Simulation summary

| Formula | Symmetry | Case | Functional | Remark | Result | experiment |
|---|---|---|---|---|---|---|
| half-Heusler ScNiSb | F-43m | - | PBEsol | - | cell volume per atom 18.3 A^3/atom | - |
| Pt | Fm-3m | - | rev-vdW-DF2 | - | cell volume per atom 15.4 A^3/atom | volume 15.09 Å³/atom (diffraction) |
| α-lanthanum dicarbide | - | under uniaxial strain of +2% in the [110] direction | PBEsol | - | cell volume per atom 16.7 A^3/atom | unstrained LaC2 (I4/mmm): volume 16.95 Å³/atom (diffraction) |
| zinc silicon nitride | No. 156 | under biaxial strain of +2% in the (0001) plane | PBEsol | - | effective mass of electrons 0.21 m_0 | - |
| B2 IrAl | - | - | PBEsol | - | electron-phonon resistivity at 300 K 3.4 μΩ cm | - |
| magnesium zinc fluoride (Mg3ZnF8) | No. 71 | - | PBEsol | - | mass per unit volume 3.622 g/cm^3; mean nearest-neighbour distance 1.992 Å; lattice parameter a 6.153 Å; lattice parameter b 6.568 Å; unit-cell parameter c 6.586 Å; average nearest-neighbor distance around Mg (CN = 6) 1.995 Å | - |
| SrCuP | P63/mmc | - | WC+SOC | - | D(E) averaged from about 0.2 eV below to about 0.2 eV above E_F 0.124 states/eV per atom | - |
| Cd2 S1 Se2 Sn1 | No. 107 | - | PBEsol | doubtful | D(E) averaged from about 0.2 eV below to about 0.2 eV above E_F 0.180 states/eV per atom | - |